First-principles data

With SevenNet-l3i5 (machine-learned potential), we obtain for intermetallic Rh₂Ni₇ (Fmmm, no. 69) a formation enthalpy of 0.04 eV/atom.
Calculations on USbBi (P4/nmm, no. 129) (+3.6% biaxial strain parallel to (001)) with LDA yield a DOS near EF (about ±0.4 eV) of 2.464 states/eV per atom and a highest spin moment of any atom of 2.039 Bohr magnetons.
In experiments on GaS (3-layer polytype, R-3m), the band gap is 2.55 eV (film, room-temperature photoluminescence). Calculations on gallium sulfide (GaS) (R-3m, no. 166) (+2% biaxial strain parallel to (10-10)) with LDA yield a calculated minimum vertical band gap of 1.422 eV.
With PET-MAD-S 1.6 (machine-learned potential), we obtain for intermetallic MgScCuZn (P4/nmm, no. 129) an energy relative to the ordered F-43m structure of 45.57 meV atom⁻¹.
Calculations on molybdenum chromium niobium nitride (Mo₂CrNbN₄) (P-3m1, no. 164) with HSE yield a volume of 9.6 Å³ per atom.
With r²SCAN+D3(BJ), we obtain for Ga₃AlSe₂S₂ (P3m1, no. 156) (+2.4% uniaxial deformation along [1-100]) a volume of 23.2 Å³ per atom.
Calculations on intermetallic NiAg₂CuIn₂ (P3m1, no. 156) with PBEsol+DMFT yield a long-time d-shell moment in the paramagnet (maximum over sites) of 0.079 Bohr magnetons, a maximum instantaneous local moment of a d shell of 0.949 Bohr magnetons and a quasiparticle mass renormalization of 1.231.
With PBEsol+SOC, we obtain for C₆H₁₈Cr₂N₁₂ (R-3, no. 148) (pressure: 2 GPa) a magnetization M of 0.16 μB/atom.
With WC, we obtain for gold tin antimonide (AuSnSb) (P2₁3, no. 198) a DOS near EF (about ±0.4 eV) of 0.405 states/eV per atom.
Calculations on rubidium lithium cadmium selenide (RbLiCdSe₂) (I-4m2, no. 119) with vdW-DF3-opt2 yield a volume of 26.5 Å³ per atom.
With r²SCAN, we obtain for CrZr2NbN4 (I-4m2) a crystal density of 7.138 g cm⁻³, a mean nearest-neighbor separation of 2.187 Å, a unit cell dimension a of 4.480 Å, a unit-cell edge length c of 8.888 Å and a mean distance d_avg of the 6 nearest atoms from the Zr site of 2.251 Å.
With r²SCAN+D3(BJ), we obtain for hafnium titanium selenide (HfTiSe₄) (C2/m, no. 12) a mean distance d_avg of the 3 nearest atoms from the Se site of 2.608 Å.
With LDA, we obtain for C₃H₅N₃O₈ (Cmc2₁, no. 36) (-1.5% biaxial strain parallel to (001)) (remark: doubtful) an electron band mass of 6.63 m_e.
With HSE06+D3, we obtain for ZrTiSnS6 (R-3) (R-3 order with 0% unlike pairs) an energy relative to the ordered R3 structure of -9.564 meV atom⁻¹.
With r²SCAN, we obtain for scotlandite (PbSO₃) ([010]–[100] shear strain: +3.6%) a directional harmonic mean hole mass ⟨1/mh*⟩⁻¹ of 2.245 m_e, a strain energy per atom of 1.635 meV atom⁻¹ and a stress in shear of 1.015 GPa.
As measured, Ba5B3O9F (orthorhombic, Sr5(BO3)3F type, Pnma) has an optical gap of 5.3 eV (single crystal, 300 K, optical absorption). With HSE, we obtain for Ba₅B₃O₉F (Cm, no. 8) a calculated minimum vertical band gap of 5.326 eV.
Calculations on Au2CdSnS4 (I-42m) with r²SCAN yield a crystal density of 6.476 g cm⁻³, a mean nearest-neighbor separation of 2.474 Å, a unit cell dimension a of 5.792 Å and a mean distance d_avg of the 4 nearest atoms from the Au site of 2.500 Å.
With LDA, we obtain for Ru₅Pt₂Si₂Ge₂ (P3m1, no. 156) (pressure: 20 GPa) a DOS near EF (about ±0.4 eV) of 0.626 states/eV per atom.
With TPSS, we obtain for scandium titanium nitride (Sc₄Ti₂N) (I4/mmm, no. 139) a DOS near EF (about ±0.2 eV) of 1.359 states/eV per atom, a spin polarization P close to the Fermi level of -1.43 % and a highest spin moment of any atom of 1.282 Bohr magnetons.
Calculations on Tl₃AsS₃ (R3m, no. 160) (-0.8% biaxial strain parallel to (0001)) with SevenNet-0 (machine-learned potential) (remark: doubtful: it relaxed to a cell whose proportions differ from the given one's by over 8%) yield a strain energy per atom of 0.064 meV atom⁻¹ and an average in-plane stress (tensile positive) of -0.039 GPa.
In experiments on Ca2MnWO6 (P21/c), a = 5.469, b = 5.65 Å (295 K, neutron powder diffraction, on the paper's own axes). Calculations on double perovskite Ca₂MnWO₆ with GGA-PBEsol yield a unit cell dimension a of 5.406 Å, a lattice constant b of 5.631 Å, a unit-cell edge length c of 9.410 Å, a crystal density of 5.855 g cm⁻³, a mean nearest-neighbor separation of 2.026 Å and a β angle of the conventional unit cell of 124.8 degrees.
Calculations on CdAl4Sb4S (R3m) with HSE yield a unit cell dimension a of 4.338 Å, a unit-cell edge length c of 52.72 Å, a crystal density of 4.288 g cm⁻³ and a mean nearest-neighbor separation of 2.583 Å.
Calculations on cadmium chromium vanadium oxide (CdCr₂VO₆) (R3, no. 146) (ordered, space group R3, 38% unlike pairs) with GGA-PBEsol yield a highest spin moment of any atom of 2.490 Bohr magnetons and an energy measured from that of the R3 ordering with an unlike-pair fraction of 100% of -2.513 meV atom⁻¹.
When TiGe2 (Fddd) is measured, the volume is 15.97 Å³/atom (diffraction). Calculations on titanium germanide (TiGe₂) (I4/mmm, no. 139) with SCAN+rVV10 yield a volume of 15.7 Å³ per atom.
With HSE, we obtain for MgMn5Te6 (P3m1) (remark: doubtful: it includes the strain energy of another functional's geometry) a formation enthalpy of -0.77 eV/atom.
With r²SCAN, we obtain for intermetallic TiMo₄In (F-43m, no. 216) a crystal density of 8.816 g cm⁻³, a mean nearest-neighbor separation of 2.774 Å, a unit cell dimension a of 7.439 Å and a mean distance d_avg of the 6 nearest atoms from the Mo site of 2.630 Å.
Calculations on VSe (P63/mmc) (-2% biaxial strain in the (0001) plane) with GGA-PBEsol (remark: not the ground state) yield a magnetization M of 0.94 μB/atom.
Calculations on potassium gallium telluride (KGaTe₂) (Cccm, no. 66) with GGA-PBEsol (remark: without LO-TO splitting) yield a top zone-centre optical mode of 233 1/cm.
With GFN1-xTB (tight binding), we obtain for indium gallium nitride (In₂GaN₃) (P-4m2, no. 115) a volume of 15.6 Å³ per atom.
With PBEsol+DMFT, we obtain for Cu4Ni2SiGeO10 (Cm) (+0.75% uniaxial strain along [001]) a calculated Eg of 3.35 eV.
Calculations on HgCdSeTe (P-4m2, no. 115) (ordered, space group Pmm2, 33% unlike pairs) with Stillinger-Weber (force field) yield an energy relative to the ordered P-4m2 structure of -0.399 meV atom⁻¹.
With PBEsol+DMFT, we obtain for intermetallic Ru₃Co₂Ni₅ (R-3m, no. 166) a long-time d-shell moment in the paramagnet (maximum over sites) of 0.666 Bohr magnetons, a maximum instantaneous local moment of a d shell of 1.617 Bohr magnetons and a quasiparticle mass renormalization of 1.670.